Simulation summary

* Ba<sub>2</sub>F<sub>5</sub> [Ibam]: r2SCAN electronic density of states near the Fermi level (within about 0.4 eV) 0.989 states/eV per atom
* Ga<sub>2</sub>TeS, tin incorporated on the gallium sublattice (next to 1 Ga and 3 Te) in a sheet, 1 in 18: PBEsol (remark: doubtful) vacuum work function 3.86 eV
* chalcopyrite CdGeAs<sub>2</sub>, nitrogen incorporated on the arsenic sublattice, 1 in 16: PBE0 calculated largest eigenvalue gap in the neighborhood of the Fermi level 0.957 eV, calculated E<sub>gap</sub> (HOMO-LUMO) 0.957 eV [experiment: undoped CdGeAs2 (I-42d): band gap 0.57 eV]
* GeAsSe [C2/m], 2D slab, 1 layer: r2SCAN+D3(BJ) calculated band gap 0.87 eV
* AuSn<sub>2</sub>Sb [R3m], neutral vacant tin site (site 1 of 2), 28-atom cell: HSE06 electronic density of states near the Fermi level (within about 0.4 eV) 0.418 states/eV per atom
* ZrGe5N8 [I-4], neutral Ge vacancy (site 1 of 2), 28-atom cell: r2SCAN net magnetic moment of the simulation cell (spin only) 4 μ_B, maximum site-projected spin moment 0.660 μ_B
* ε1-Cu<sub>3</sub>Ge(001) [Pmmn], 4.5 Å film: r2SCAN mean distance to the closest neighbouring atom 2.493 angstrom, film thickness (nucleus to nucleus) 2.588 angstrom, minimum interatomic distance 2.491 angstrom
* La10Sn4O3 [I4/mmm], Bi substituting for Sn (9-fold site), 1 in 8: LDA (remark: doubtful: it includes the strain energy of another functional's geometry) substitution energy -0.44 eV
* Co<sub>4</sub>Ni<sub>5</sub>(001) [I4/mmm], 5.2 Å film: HISS calculated band gap 0.00 eV
* In<sub>2</sub>Si<sub>2</sub>O<sub>7</sub> [Fd-3m], tellurium incorporated on the indium sublattice, 1 in 8: r2SCAN+rVV10 substitution energy 5.74 eV
* ZrV<sub>4</sub>W [F-43m], neutral zirconium on the tungsten site, 24-atom cell: r2SCAN average outward breathing displacement of the defect's nearest neighbours 0.047 angstrom, maximum host-atom displacement 0.058 angstrom
* Rh4CoAl5 [P4/mmm], (110) surface, 8.3 Å film: r2SCAN+rVV10 E<sub>surf</sub> 2.37 J/m²
* Ir<sub>3</sub>RhAl<sub>4</sub> [I4/mmm], germanium incorporated on the aluminum sublattice, 1 in 16: HSE06 electronic density of states near the Fermi level (within about 0.4 eV) 0.285 states/eV per atom
* CaLaSe<sub>2</sub> [P4/mmm]: PBEsol+D3 stiffness matrix element C33 167.2 GPa, stiffness matrix element C44 22.09 GPa, VRH Poisson's ratio 0.270
* Ni<sub>4</sub>AgAl<sub>5</sub>(110) [P4/mmm], 8.1 Å film: r2SCAN calculated band gap 0.00 eV
* BeAl<sub>2</sub>Te<sub>4</sub> [I-4], neutral vacant aluminum site (site 2 of 2), 35-atom cell, from the pure elements: PET-OMat-S (machine-learned potential) E<sub>form</sub> 2.37 eV